Calculated properties

With rSCAN, we obtain for ordered Sn0.2Si0.3Ge0.5 (I-4m2, No. 119) ((001) biaxial strain, ε = -1.2%) (remark: doubtful) an E(ε) − E(0) of 2.912 meV per atom. Calculations on InPbO2 (P4/mmm) with r²SCAN yield a volume of 16.4 Å³/atom. Calculations on kesterite Ag2ZnSnS4 with GGA-PBEsol yield an E_f of -0.41 eV per atom. Calculations on ordered In0.5Sc0.5N (I-42d, No. 122) with r²SCAN (remark: doubtful: it includes the strain energy of another functional's geometry) yield an energy relative to the P3m1 phase of 28.96 meV per atom. Calculations on a 2D slab of Sr3SO6 with PBE0@PBE yield an ionisation energy of 5.78 eV. With GGA-PBE, we obtain for BaCdBiF (P4/nmm, No. 129) an E_f of -1.74 eV per atom. With DFT-LDA, we obtain for RuCo2Si6 (P-3m1, No. 164) an average DOS within approximately ±0.2 eV of the Fermi level of 0.375 states/eV per atom. Calculations on Na6GeTe (Pmmm) with GGA-PBEsol yield a mass per unit volume of 1.875 g/cc, an avg. NN distance rNN of 2.918 Å, a cell length a of 5.423 Å, a unit-cell edge length b of 5.877 Å, a lattice parameter c of 9.398 Å and an average of the 8 shortest interatomic distances from the Ge site of 3.002 Å. Calculations on Zn2SSe (P-4m2) (+2.4% biaxial strain in the (110) plane, other dimensions held) with PET-OMat-S+D3(BJ) (machine-learned potential) yield a lowest q = 0 optical phonon frequency ν_opt (minus sign if imaginary) of 78.86 cm^-1. With r²SCAN, we obtain for ordered In0.5Ga0.5As (P4/mmm, No. 123) (keeping the InGaSb2 lattice) a calculated E_gap of 0.00 eV. As measured, In0.5Ga0.5As (alloy, F-43m) has a band gap of 0.72 eV (polycrystal, 300 K, direct, n = 5e16 to 2.5e18 cm-3, photoconductivity). Calculations on ordered Zr0.5Ti0.5O2 (P2/c, No. 13) ((010) biaxial strain, ε = +2%) with HSE yield a calculated lowest direct bandgap of 4.497 eV. As measured, unstrained Zr0.5Ti0.5O2 (alloy, Pbcn) has a band gap of 3.65 eV (diffuse reflectance at room temperature). Calculations on LiLaVAs2 (Pmmm, No. 47) (ferromagnetic (100) planes stacked antiferromagnetically) with GGA-PBEsol yield a cell length a of 4.041 Å, a unit-cell edge length b of 4.106 Å, a lattice parameter c of 5.749 Å, a mass per unit volume of 6.033 g/cc and an avg. NN distance rNN of 2.671 Å. Calculations on ordered Zr0.5Ti0.5Si (Pmm2, No. 25) (under 15 GPa pressure) with GGA-PBE yield a cell length a of 3.683 Å, a unit-cell edge length b of 3.814 Å, a lattice parameter c of 4.205 Å, a mass per unit volume of 5.489 g/cc, an avg. NN distance rNN of 2.651 Å and a shortest Ti–X distance (X in the first shell) of 2.651 Å. Calculations on AlPO4 (I-4, No. 82) with r²SCAN (remark: doubtful) yield an avg. NN distance rNN of 1.559 Å. Calculations on MgZnO2 (R-3m) (+2% uniaxial strain along [0001]) with HSEsol yield a calculated E_gap of 3.88 eV. In the lab, Mg0.5Zn0.5O (alloy) shows a band gap of 4.5 eV (film). With MS2, we obtain for ZrWN2 (P-6m2, No. 187) (remark: doubtful: it includes the strain energy of another functional's geometry) an E_f of -0.88 eV per atom. Calculations on MgHg3S2Se2 (Amm2, No. 38) with GGA-PBEsol yield a mass per unit volume of 6.648 g/cc, an avg. NN distance rNN of 2.541 Å, a cell length a of 4.233 Å, a unit-cell edge length b of 8.422 Å, a lattice parameter c of 11.88 Å and an average of the 4 shortest interatomic distances from the Hg site of 2.600 Å. With AM05, we obtain for KCdSb (P4/nmm) (+1.5% uniaxial strain along [110], other dimensions held) (remark: doubtful) a lowest q = 0 optical phonon frequency ν_opt (minus sign if imaginary) of 37.31 cm^-1. Calculations on LaFe3Si2 (P6/mmm) (-1.2% biaxial strain in the (0001) plane) with rSCAN yield an average DOS within approximately ±0.4 eV of the Fermi level of 0.614 states/eV per atom, a maximum atom-resolved spin moment of 2.304 Bohr magnetons and a mean biaxial stress (tension positive) of -2.538 GPa. With r²SCAN, we obtain for cubic perovskite CaSnO3 (Pm-3m) (at 1.5 GPa) (remark: doubtful) a hole effective mass (harmonic mean over directions) of 1.029 m_e. With GGA-PBE, we obtain for Nb3Co3Ge2Si (P-62m, No. 189) (remark: doubtful) a maximum atom-resolved spin moment of 0.421 Bohr magnetons. With Stillinger-Weber (force field), we obtain for ordered Cd0.75Zn0.25S (Pm, No. 6) ((001) biaxial strain, ε = +1%) an E(ε) − E(0) of 2.034 meV per atom and a mean biaxial stress (tension positive) of 1.366 GPa. With PET-OMat-S (machine-learned potential), we obtain for Cd6HgTe7 (R3m, No. 160) a volume of 36.5 Å³/atom. With GGA-PBE, we obtain for Ba2RuTaO6 (P4/mmm, No. 123) an average DOS within approximately ±0.2 eV of the Fermi level of 0.290 states/eV per atom, a spin polarisation of the electronic states near the Fermi level of -37.57 % and a maximum atom-resolved spin moment of 0.766 Bohr magnetons.